Computed values

[r2SCAN] ZrPtSi in Pnma, neutral Zr vacancy, 24-atom cell: mean outward shift of the defect site's first shell of neighbours = -0.031 Å, largest shift of a host atom = 0.125 Å
[PBE+D3] S₂Se₃Sn₃Te, atomically thin sheet (remark: doubtful: it includes the strain energy of another functional's geometry): energy of formation = -0.26 eV per atom
[PBE] K₅RbS₆ in No. 38: lattice constant a = 5.991 Å, lattice constant b = 14.98 Å, lattice constant c = 8.609 Å
[PBEsol] rutile molybdenum(IV) oxide in No. 136, (001) surface, 7.9-Å-thick slab (remark: doubtful): largest spin moment on one atom = 0.000 μB
[PBEsol+D3(BJ)] CdCl₂ (cadmium dichloride) in No. 115, atomically thin sheet, 1 monolayer: theoretical band gap = 3.80 eV [measured: bulk CdCl2 (phase not stated): band gap = 6.7 eV (35 K, approximate, onset of interband transition above exciton peak, reflectance)]
[LDA] GeSi in No. 12, (100) surface, 12.8 Å layer with hydrogen surface passivation: theoretical band gap = 0.79 eV [measured: Si0.5Ge0.5 (alloy, amorphous): optical gap = 1.45 eV (film, hydrogenated a-Si,Ge:H, about 50 at.% Ge, glow discharge, Tauc plot)]
[r2SCAN] CN₃Zr₄ in No. 12, (010) surface, 6.5-Å-thick slab: work function = 2.95 eV
[LDA] CdHgS₂ in No. 160, P incorporated on the S sublattice (PS) (next to 3 Cd and 1 Hg), 1/14 substitution (remark: doubtful): net spin moment of the cell = 0.167 μB, largest spin moment on one atom = 0.054 μB
[LDA] MoSe₄Sn in No. 187, As incorporated on the Se sublattice (AsSe) (next to 3 Mo), 1/16 substitution: substitution energy = 0.90 eV
[PET-OMat-S (machine-learned potential)] Mg4In8SbAs3 in Cm: volume = 26.1 Å³ per atom
[r2SCAN] CHf₅N₄ in No. 87, (110) surface, 10.2-Å-thick slab (remark: doubtful: it includes the strain energy of another functional's geometry): surface energy = 2.31 J/m²
[rev-vdW-DF2] InN₅Sc₄ in No. 87: hole mass (harmonic mean over directions) = 0.447 m_e
[PET-MAD-S 1.6+D3(BJ) (machine-learned potential)] HgSeTeZn in No. 160: energy of formation = -0.40 eV per atom
[PBEsol] Hf₂SSe₃, atomically thin sheet: energy of formation = -1.38 eV per atom
[r2SCAN] orthorhombic yttrium orthochromite, (100) surface, 5.6-Å-thick slab (remark: not the ground state): net moment = 0.60 μB per atom
[LDA] AlAs₄Ga₃ in No. 8, (010) surface, 9.9-Å-thick slab: electron affinity = 4.15 eV
[PBE] AsIn₂Sb in No. 115: volume = 33.0 Å³ per atom
[HSE06] In3PAsSb in Imm2, (100) surface, 8.7 Å film: theoretical band gap = 1.27 eV
[LDA+SOC] ZrSeTe in R3m (remark: doubtful): density of states within about 0.2 eV of the Fermi level = 0.401 states/eV per atom
[HSE06@PBE] skippenite (Bi₂Se₂Te), atomically thin sheet, 3L: theoretical band gap = 1.06 eV [measured: bulk Bi2Se2Te (alloy, R-3m): band gap = 0.25 eV (ARPES at 10-80 K)]
[r2SCAN] HgSe₃TeZn₃ in No. 8: volume = 25.8 Å³ per atom
[PBE] BN in F-43m, Zn substituting for B, 3.7% Zn: theoretical widest gap near the Fermi level = 3.955 eV, theoretical gap between filled and empty levels = 0.000 eV [measured: undoped BN (cubic, F-43m): band gap = 6.4 eV]
[PBEsol] BaHf₂O₆Pb in No. 123: mean electron mass = 0.65 electron masses
[optB88-vdW] ZnSiN₂ (zinc silicon nitride) in No. 160, (112̄0) surface, 4.6-Å-thick slab: ionization potential = 5.63 eV